DFT results

Sn2Pb3Si3 (Cmm2) | PBEsol | atomic volume 30.6 Å3/atom
CsCl-type RhIn, (001)-plane biaxial strain: -1% | r²SCAN | atomic volume 16.5 Å3/atom [expt.: unstrained RhIn (Pm-3m): volume 16.32 Å³/atom (diffraction)]